DFT (LDA) predicts that theta-tantalum nitride [P6̄m2, #187] has a DOS near EF (about ±0.4 eV) of 0.062 states/eV per atom.
DFT (r2SCAN) gives Ag3Pd [Pm-3m] a DOS near EF (about ±0.4 eV) of 0.261 states/eV per atom.
rSCAN predicts that CsCl-type OsAl has a DOS near EF (about ±0.4 eV) of 0.623 states/eV per atom.
rSCAN predicts that AgRh₃ [Pm3̄m, #221] (remark: doubtful) has a DOS near EF (about ±0.4 eV) of 1.484 states/eV per atom.
LDA (VWN) predicts that RuRhAl₂ [P4/mmm, #123] (1/1 superlattice) (remark: doubtful) has a DOS near EF (about ±0.4 eV) of 0.407 states/eV per atom.
DFT-PBEsol gives NbW [Pm-3m] (1 + 1 superlattice) a DOS near EF (about ±0.4 eV) of 0.622 states/eV per atom, a direction-averaged Drude plasma frequency of 8.350 eV and an orientation-averaged ρλ product of 6.686 10⁻¹⁶ Ω m².
DFT-PBEsol gives TiNbH₄ [P4/mmm, #123] a DOS near EF (about ±0.4 eV) of 0.382 states/eV per atom, an isotropic shear modulus μ (Hill approximation) of 56.90 GPa, a Young's modulus E in the Hill approximation of 153.6 GPa, a maximum zone-centre phonon frequency ω_max of the modelled cell of 1398 cm-1, a mixing energy relative to TiH₂ and NbH₂ in the Fm3̄m structure of -1.096 meV atom⁻¹ and a Poisson's ratio (Voigt–Reuss–Hill average) of 0.350.
revTPSS gives C14 SrMg2 [P63/mmc] a DOS near EF (about ±0.4 eV) of 0.730 states/eV per atom.
SCAN predicts that gold [Fm3̄m, #225] has a DOS near EF (about ±0.4 eV) of 0.293 states/eV per atom.
WC gives TaW [P4/nmm, #129] (2/2 superlattice) a DOS near EF (about ±0.4 eV) of 0.622 states/eV per atom.
LAK predicts that PtAuCu₆ [Fm3̄m, #225] has a DOS near EF (about ±0.4 eV) of 0.245 states/eV per atom.
DFT-PBEsol predicts that Cu₃Pt [Pm3̄m, #221] has a DOS near EF (about ±0.4 eV) of 0.415 states/eV per atom, an isotropic shear modulus μ (Hill approximation) of 64.68 GPa, a Young's modulus E in the Hill approximation of 175.0 GPa, a maximum zone-centre phonon frequency ω_max of the modelled cell of 240.5 cm-1, a ΔH_mix from the Fm3̄m end members Pt and Cu of -134.0 meV atom⁻¹ and a Poisson's ratio (Voigt–Reuss–Hill average) of 0.353.
DFT-PBEsol predicts that titanium aluminide [P4/nmm, #129] (2/2 superlattice) has a DOS near EF (about ±0.4 eV) of 0.899 states/eV per atom, a direction-averaged Drude plasma frequency of 4.474 eV, an ab-plane unscreened plasma frequency of 4.515 eV, a free-carrier plasma energy in the c direction of 4.390 eV, an orientation-averaged ρλ product of 10.26 10⁻¹⁶ Ω m² and a ρλ figure of merit for basal-plane transport of 9.684 10⁻¹⁶ Ω m².
DFT-PBE predicts that rhodium aluminide [R3̄m, #166] (remark: doubtful) has a DOS near EF (about ±0.4 eV) of 0.308 states/eV per atom.
DFT-PBE predicts that TaNb3 [Fm-3m] has a DOS near EF (about ±0.4 eV) of 1.386 states/eV per atom, a maximum zone-centre phonon frequency ω_max of the modelled cell of 203.9 cm-1 and a ΔH_mix from the Im3̄m end members Nb and Ta of -0.213 meV atom⁻¹.
DFT (LDA) predicts that B2 ruthenium monosilicide has a DOS near EF (about ±0.4 eV) of 0.149 states/eV per atom.
DFT (LDA) gives L12 lanthanum tristannide (remark: doubtful) a DOS near EF (about ±0.4 eV) of 0.526 states/eV per atom.
DFT (r2SCAN) gives titanium diantimonide [I4/mcm, #140] a DOS near EF (about ±0.4 eV) of 0.342 states/eV per atom.
DFT-PBEsol predicts that MgPbSe₂ [P4/mmm, #123] has a DOS near EF (about ±0.4 eV) of 0.049 states/eV per atom, an isotropic shear modulus μ (Hill approximation) of 32.62 GPa, a Young's modulus E in the Hill approximation of 82.17 GPa, a maximum zone-centre phonon frequency ω_max of the modelled cell of 135.3 cm-1, a mixing energy relative to PbSe and MgSe in the Fm3̄m structure of 121.6 meV atom⁻¹ and a Poisson's ratio (Voigt–Reuss–Hill average) of 0.259.
DFT-PBEsol gives TiRh3 [Pm-3m] a DOS near EF (about ±0.4 eV) of 0.895 states/eV per atom, an isotropic shear modulus μ (Hill approximation) of 145.3 GPa, a Young's modulus E in the Hill approximation of 367.6 GPa, a C11 of 390.1 GPa, a C12 of 196.2 GPa and a C44 of 190.5 GPa.
DFT (r2SCAN) predicts that hcp zinc has a DOS near EF (about ±0.4 eV) of 0.172 states/eV per atom.
DFT (r2SCAN) predicts that rocksalt zinc telluride [Fm3̄m, #225] has a DOS near EF (about ±0.4 eV) of 0.427 states/eV per atom and a relative energy vs. the wurtzite polymorph of 341.0 meV atom⁻¹.
DFT-PBE predicts that IrRh₃ [Pm3̄m, #221] has a DOS near EF (about ±0.4 eV) of 1.322 states/eV per atom and a ΔH_mix from the Fm3̄m end members Ir and Rh of 1.089 meV atom⁻¹.
SCAN predicts that Mg₃PbSe₄ [Pm3̄m, #221] has a DOS near EF (about ±0.4 eV) of 0.025 states/eV per atom and a mixing energy relative to PbSe and MgSe in the Fm3̄m structure of 126.3 meV atom⁻¹.
WC gives cubic tantalum carbide (remark: doubtful) a DOS near EF (about ±0.4 eV) of 0.308 states/eV per atom.
DFT-PBEsol predicts that NiOs₃Al₄ [Im3̄m, #229] has a DOS near EF (about ±0.4 eV) of 0.620 states/eV per atom, an isotropic shear modulus μ (Hill approximation) of 104.7 GPa, a Young's modulus E in the Hill approximation of 273.1 GPa, a maximum zone-centre phonon frequency ω_max of the modelled cell of 380.1 cm-1, a mixing energy relative to OsAl and NiAl in the Pm3̄m structure of -3.624 meV atom⁻¹ and a Poisson's ratio (Voigt–Reuss–Hill average) of 0.305.
Measurements on HfN (Fm-3m) find a shear modulus of 202 GPa (cubic), a Young's modulus of 498 GPa (rock salt, orientation average from single-crystal elastic constants), a C11 of 679 GPa (rock salt), a C12 of 119 GPa (rock salt) and a C44 of 150 GPa (295 K, neutron scattering). DFT-PBEsol gives rock-salt HfN [Fm-3m] a DOS near EF (about ±0.4 eV) of 0.294 states/eV per atom, an isotropic shear modulus μ (Hill approximation) of 173.6 GPa, a Young's modulus E in the Hill approximation of 435.1 GPa, a C11 of 667.0 GPa, a C12 of 107.1 GPa and a C44 of 124.8 GPa.
DFT (r2SCAN) predicts that La₃CdHg₂ [P3̄m1, #164] has a DOS near EF (about ±0.4 eV) of 1.062 states/eV per atom and a mixing energy relative to LaCd and LaHg in the Pm3̄m structure of 0.775 meV atom⁻¹.
DFT-PBE gives Mo₃Au [Fm3̄m, #225] a DOS near EF (about ±0.4 eV) of 1.194 states/eV per atom.
DFT-PBE predicts that D022 TiAl3 [I4/mmm] has a DOS near EF (about ±0.4 eV) of 0.449 states/eV per atom.
DFT-PBE gives HfNbC₂ [P4/mmm, #123] a DOS near EF (about ±0.4 eV) of 0.297 states/eV per atom.
PW91 gives fcc platinum a DOS near EF (about ±0.4 eV) of 1.486 states/eV per atom.